Simulation summary

crystal & symmetry & measured & theory & remark & result \\
\hline
CuP$_{4}$Se$_{3}$Cl & #14 & - & r2SCAN+rVV10 & - & magnetization M 0.0 μB per atom \\
CuGaS2, doped with 10^18.5 cm⁻³ Cd, grown at 950 °C with anion share 1 and copper share 1 and 10^−1.5 bar of hydrogen, annealed at 375 °C & - & - & VASP (PBEsol with hybrid band edges) & hydrogen from H2 or its compound with the anion, whichever gives it the lower chemical potential & decimal logarithm of the hole number density per cubic centimetre 18.31; log10 of the compensating charge concentration in cm⁻³ 19.55; thermodynamic supersaturation -0.634 eV \\
Be-based ZIF bearing F at ring positions 2, 4 and 5 & - & - & our DFT code (rVV10) & - & static dielectric constant ε$_{s}$ 2.09; density ρ 1.37 g/cm³; largest cavity diameter 8.01 Å \\
GdSI & #59 & - & r2SCAN with spin-orbit coupling in second variation & - & r2SCAN m$_{orb}$ at the site with the largest local moment 0.017 μ_B \\
Sr2MnFeO6 & P63/mmc & - & r2SCAN+U & the magnetic order is undecided & magnetization M 0.0 μB per atom \\
CoSi$_{2}$-contacted silicon with a type-B interface and 1/3 Al occupancy of plane 1 at a doping level of 2.4×10²⁰/cm³ & - & - & our DFT code (PBE) & - & Φ$_{Bn}$ 0.481 eV; work of separation (WoS) 2.76 J m-2; energy depth of E$_{F}$ within the slab's own electronic bands 0.00 eV; log₁₀ ρ$_{c}$ (n-type) -8.70 Ω cm²; log10 of the p-type contact resistance-area product -8.99 Ω cm² \\
BaPaOsIr & #59 & - & r²SCAN & - & formation energy -0.3 eV/atom \\
NaMgH$_{3}$ & #167 & NaMgH3 (Pnma): volume = 11.39 Å³/atom (diffraction) & r²SCAN & - & mean atomic volume 11 Å³/atom \\
Cl–Si–CH$_{2}$–Si–Br surface dimer (ε = +1%) & - & - & PBE & - & combined strain and steric hindrance energy 1.07 eV per dimer; ionization energy 5.42 eV \\
Ce$_{2}$ThO$_{6}$ & #139 & - & r²SCAN & - & formation energy -3.9 eV/atom \\
K2Hf3Se6 & C2/m & - & PBE & - & formation energy -1.4 eV/atom \\
(0001)-oriented CuGaAl surface & #166 & - & r²SCAN & - & work function φ 4.5 eV \\
4H-SiC with aluminum doping of 10^19.6 cm⁻³ for a growth temperature of 2200 °C and an anion share of 1 & - & - & VASP (PBEsol with hybrid band edges) & - & decimal logarithm of the hole number density per cubic centimetre 17.19; acceptor level E$_{A}$ 0.354 eV; thermodynamic supersaturation -0.620 eV \\
NdSmNi4Si4 & P4/mmm & - & r²SCAN & - & formation energy -0.8 eV/atom \\
NaLaPo$_{2}$ & #227 & - & r2SCAN+rVV10 & - & mean atomic volume 36 Å³/atom \\
In2O3: In2O3 with 2 F and 1 H added, in charge state −1, structure 8f7739 & - & - & our DFT code (PBEsol) & - & relative energy (starting structure = 0) 0.07 eV \\